First-principles data

K3AsP2 (space group No. 15), -0.8% uniaxial deformation along [100] by r2SCAN -> computed minimum direct energy gap 0.653 eV
C18H4Cl4As4S4 (space group No. 2), at 0.5 GPa by rVV10 -> computed minimum direct energy gap 0.877 eV
BaBiCuS3 (space group No. 63), keeping the BaYCuS3 lattice by mBEEF -> computed minimum direct energy gap 2.080 eV
wolframite-type scandium niobate (space group No. 13) by GW (G0W0 from r2SCAN) -> computed minimum direct energy gap 5.310 eV [experiment: optical gap = 4.8 eV (from a fit with excitons, not a Tauc plot, at room temperature, by diffuse reflectance, on a powder)]
InAlSbAs (space group No. 156) by r2SCAN -> computed minimum direct energy gap 0.332 eV
Bi4As4Se8TeS3 (space group No. 6) by LDA -> computed minimum direct energy gap 0.181 eV
CsInS2 (space group No. 166) by HSE06 -> computed minimum direct energy gap 3.005 eV, harmonic average of the effective mass of holes over crystal directions 0.700 m0
Sr3Bi2O8 (space group No. 166) by HSE06 -> computed minimum direct energy gap 2.891 eV
NaAlTiSe4 (space group No. 82) by optB88-vdW -> computed minimum direct energy gap 1.518 eV
Sr3PbSn2O9 (space group No. 164), at 4 GPa by r2SCAN -> computed minimum direct energy gap 1.497 eV
Y2H2FBr3 (space group No. 156), keeping the Sc2H2FBr3 lattice by MVS -> computed minimum direct energy gap 4.181 eV
copper aluminum disulfide (CuAlS2) (space group No. 84) by HSE06 -> computed minimum direct energy gap 4.511 eV, C44 3.30 GPa, Poisson's ratio (Hill) -0.208, longitudinal sound speed in the polycrystalline material 2.066 km s⁻¹, polycrystalline transverse sound velocity 1.581 km s⁻¹, Debye temperature (elastic) 170.5 K [experiment: CuAlS2 (chalcopyrite, I-42d): band gap = 3.5 eV (direct)]
Ba2TlNbO6 (space group R-3) by PBEsol -> computed minimum direct energy gap 2.410 eV
MgSn2Cl6 (space group No. 12) by r2SCAN+rVV10 -> computed minimum direct energy gap 3.681 eV
1:2 ordered perovskite barium magnesium tantalate by r2SCANh -> computed minimum direct energy gap 4.901 eV
AgAuN2O6 (space group No. 3), at 8 GPa by sX-LDA -> computed minimum direct energy gap 2.665 eV
NaLiZnS2 (space group No. 156), keeping the NaLiZnSe2 lattice by TASK -> computed minimum direct energy gap 3.190 eV [experiment: unstrained NaLiZnS2 (alloy, P-3m1): band gap = 3.41 eV (UV-Vis transmission)]
HfZr3Se12 (space group No. 8), +3% uniaxial deformation along [010] by r2SCAN -> computed minimum direct energy gap 1.093 eV
La2Te2S (space group R-3m) by rev-vdW-DF2 -> computed minimum direct energy gap 1.044 eV
helium (He) (space group No. 225) by HSE06+D3 -> computed minimum direct energy gap 20.92 eV
SrPb2SnTe4 (space group No. 123) by HSE12 -> computed minimum direct energy gap 1.203 eV
zirconium germanate (ZrGeO4) (space group No. 65) by GW (G0W0 from PBE) -> computed minimum direct energy gap 2.994 eV
ZrSnS2Se2 (space group No. 8), -1.5% isotropic strain within the (010) plane by PBEsol (remark: doubtful: the gap is so narrow that the bands may be crossed or inverted) -> computed minimum direct energy gap 0.028 eV
HgMg4Se2Te3 (space group No. 160) by HSE06 -> computed minimum direct energy gap 1.555 eV, harmonic average of the effective mass of holes over crystal directions 0.303 m0